Computed values

When ZrTe5 (space group Cmcm) (+3% uniaxial strain along [100]) is calculated with PET-OMat-S+D3(BJ) (machine-learned potential), the cell volume per atom is 33 A^3/atom. When PdCu$_{7}$ (space group Pmm2) is calculated with GGA-PBEsol, the cell volume per atom is 12 A^3/atom. We ran revTPSS on fcc gold and found that its cell volume per atom is 17 A^3/atom. When Au (Fm-3m) is measured, the volume is 16.88 Å³/atom (293 K, diffraction). We ran GGA-PBE on MoCSi (space group I4mm) (+0.8% biaxial strain in the (001) plane) and found that its cell volume per atom is 12 A^3/atom. We ran GGA-PBE on YGaAl$_{2}$N$_{4}$ (space group P3m1) and found that its cell volume per atom is 13 A^3/atom. We ran GGA-PBEsol on Cu$_{3}$Al (space group Pmmn) and found that its cell volume per atom is 12 A^3/atom. We ran PET-OMat-S (machine-learned potential) on In$_{2}$Al$_{4}$NP$_{5}$ (space group Cm) (-0.75% [100] uniaxial strain) and found that its cell volume per atom is 21 A^3/atom. When ZrPtGe (space group P4/nmm) is calculated with PET-MAD-S 1.6 (machine-learned potential), the cell volume per atom is 21 A^3/atom. Experimentally, ZrPtGe (Pnma) has a volume of 16.91 Å³/atom (295 K, diffraction).